Calculated properties

With DFT (PBE), we obtain for Nb10FeBi4Sb in I422 a V/N of 20 A^3/atom. With DFT (PBE), we obtain for β′-AgMg (remark: doubtful) a V/N of 19 A^3/atom. As measured, it has a volume of 18.00 Å³/atom (diffraction).